Simulation summary

Compound & Space group & Theory & Volume [Å³/atom] & experiment \\
\hline
A15 Fe & - & CHGNet 0.3.0 (machine-learned potential) & 12 & Fe (Im-3m): volume 11.78 Å³/atom (298 K, diffraction) \\
wolframite-type InVO₄ & No. 13 & HSE06 & 11 & InVO4 (Cmcm): volume 13.53 Å³/atom (diffraction) \\
Ta5W4Ru & P4/mmm & SevenNet-0 (machine-learned potential) & 17 & - \\
Ga₂S₂Te & No. 109 & PET-MAD-S 1.6 (machine-learned potential) & 26 & - \\
LaCuHf₂N₄ & No. 63 & PBEsol & 12 & - \\
CrN & No. 194 & PBEsol & 8 & CrN (Fm-3m): volume 8.92 Å³/atom (diffraction) \\
Pt₄NiPd₃Au₄Ga₄ & No. 107 & r2SCAN & 15 & - \\
La₂Bi₂O₄I₃Br & No. 107 & HSE06+D3 & 25 & - \\
NaLiPbGeCl₆ & No. 146 & PBEsol & 25 & - \\
In₂Cu₂Sn & No. 15 & PBEsol & 20 & - \\
Ti₃Fe₅RuSi₃ & No. 44 & PET-OMat-S+D3(BJ) (machine-learned potential) & 11 & - \\
Rh₂ZnIn₂ & No. 127 & PBEsol & 17 & - \\
wurtzite-derived orthorhombic ZnSnN₂ & No. 33 & PET-OMat-S+D3(BJ) (machine-learned potential) & 14 & - \\
MoW₂Mn₆Si₃ & No. 12 & HSE06 & 12 & - \\
Au₃Ag₂ & No. 139 & r2SCAN & 17 & - \\
Na2Sc2TiSn3O12 & R3 & PBEsol & 12 & - \\
Mg₆Y₃ScCo₄ & No. 8 & r²SCAN+rVV10 & 21 & - \\
Ba₂Pd₆GeAs & No. 166 & r2SCAN & 22 & - \\
Zr₇TaCo₂Ni₂ & No. 35 & MACE-MPA-0 (machine-learned potential) & 18 & - \\
BaVSn2F8 & P-1 & r2SCAN & 16 & - \\
FeCo₂Ni₂ & No. 2 & PBEsol & 11 & - \\
InMnGaF6 & P312 & PET-OMat-S (machine-learned potential) & 17 & - \\
Ca₄Mg₄Si₃Ge & No. 107 & SevenNet-0 (machine-learned potential) & 23 & - \\
NbCo₆Al₅ & No. 65 & PBEsol & 12 & - \\
AsNF₂ & No. 36 & PBEsol+D3(BJ) & 14 & - \\
SnSiC₄N₈ & No. 215 & HSE06 & 24 & - \\
MgMnTeSe & No. 25 & PBEsol & 28 & - \\
Na3TeF & Pm-3m & LDA & 19 & - \\
SrLaAgZn & No. 6 & r2SCAN & 30 & - \\
CsK₃Te₂Cl₈I₄ & No. 115 & WC & 35 & - \\
TaNO & No. 109 & r2SCAN & 13 & TaNO (P21/c): volume 10.76 Å³/atom (diffraction) \\
Sc₂CuAuGa₂ & No. 26 & PBEsol & 17 & - \\